Computed values

Q: What does DFT (PBEsol) give for AlTiFe2 in Fm-3m?
A: The V/N is 11.9 Å³/atom.

Q: What does r2SCAN meta-GGA give for Sr2NiGa5Si in Pmma?
A: The V/N is 20.9 Å³/atom.

Q: What does r2SCAN+U give for Mo3Mg2Li3O8 in I213?
A: The V/N is 9.9 Å³/atom.

Task: estimate the revTPSS result for ReTaB in Pmma.
Answer: V/N 12.3 Å³/atom

Q: What does r2SCAN meta-GGA give for RuB3 in I4/mmm?
A: The V/N is 8.8 Å³/atom.

Task: estimate the r2SCAN meta-GGA result for HfGaN in P3m1.
Answer: V/N 14.3 Å³/atom

Q: What does r2SCAN meta-GGA give for Al7Si4 in P-3 (no spin)?
A: The V/N is 17.6 Å³/atom.

Q: What does r2SCAN meta-GGA give for Cu2WScC in P1?
A: The V/N is 13.3 Å³/atom.

Q: What does r2SCAN meta-GGA give for CuPd5Te in P4/mmm?
A: The V/N is 16.4 Å³/atom.

In experiments on GeO2 (P3121), the volume is 13.53 Å³/atom (diffraction).
Q: What does r2SCAN+U give for hexagonal GeO2?
A: The V/N is 13.6 Å³/atom.

Measurements on Mn2O3 (Pbca) find a volume of 10.44 Å³/atom (diffraction).
Task: estimate the r2SCAN+U result for orthorhombic bixbyite Mn2O3.
Answer: V/N 10.6 Å³/atom

Q: What does r2SCAN+U give for Co2IrO4 in Imma?
A: The V/N is 11.1 Å³/atom.

Task: estimate the r2SCAN meta-GGA result for GaAuMn in P63/mmc.
Answer: V/N 16.3 Å³/atom

In the lab, Bi2O3 (P-421c) shows a volume of 16.91 Å³/atom (diffraction).
Q: What does r2SCAN meta-GGA give for Bi2O3 in I-43d?
A: The V/N is 21.9 Å³/atom.

Task: estimate the r2SCAN meta-GGA result for InMg3Sr in R3m.
Answer: V/N 27.5 Å³/atom

Task: estimate the r2SCAN meta-GGA result for La2AlO4 in P-1.
Answer: V/N 16.4 Å³/atom

Task: estimate the DFT (PBEsol) result for ReN2 in P21/c.
Answer: V/N 8.8 Å³/atom

Q: What does r2SCAN+rVV10 give for WCu4Se5 in Cm?
A: The V/N is 20.8 Å³/atom.

Task: estimate the r2SCAN meta-GGA result for OsRe4WC3 in P63mc.
Answer: V/N 11.6 Å³/atom

Measurements on Cr2SiO4 (Fddd) find a volume of 10.89 Å³/atom (diffraction).
Q: What does HSE06 hybrid DFT give for Cr2SiO4 in Fddd?
A: The V/N is 11.1 Å³/atom.

Q: What does r2SCAN meta-GGA give for Bi2SnAgRb in P3m1?
A: The V/N is 37.7 Å³/atom.

Q: What does r2SCAN meta-GGA give for ScCuSrF6 in P-1?
A: The V/N is 13.3 Å³/atom.

Q: What does r2SCAN meta-GGA give for La2WO5 in Cm?
A: The V/N is 15.8 Å³/atom.

As measured, Sb2S3 (Pnma) has a volume of 24.33 Å³/atom (225 K, diffraction).
Q: What does r2SCAN+rVV10 give for Sb2S3 in Cmc21?
A: The V/N is 25.4 Å³/atom.

Task: estimate the r2SCAN+U result for NiRuO3(OH) in Pm.
Answer: V/N 9.1 Å³/atom

Task: estimate the r2SCAN+rVV10 result for Mg2Cr2S5 in Pmm2.
Answer: V/N 18.3 Å³/atom

Task: estimate the r2SCAN meta-GGA result for Mn2MoGeC in Cmcm.
Answer: V/N 12.6 Å³/atom

In experiments on Li2O (Fm-3m), the volume is 8.22 Å³/atom (diffraction).
Task: estimate the r2SCAN meta-GGA result for Li2O in P-6.
Answer: V/N 7.7 Å³/atom

Task: estimate the r2SCAN+rVV10 result for WInO in P-1.
Answer: V/N 17.5 Å³/atom

Q: What does r2SCAN+rVV10 give for InLi5Te4 in P-42m?
A: The V/N is 26.8 Å³/atom.

Task: estimate the r2SCAN+U+rVV10 result for TiIrF5 in P-1.
Answer: V/N 12.4 Å³/atom

In experiments on Ir3Ti (Pm-3m), the volume is 14.21 Å³/atom (diffraction).
Q: What does r2SCAN meta-GGA give for Ir3Ti in R-3m?
A: The V/N is 14.5 Å³/atom.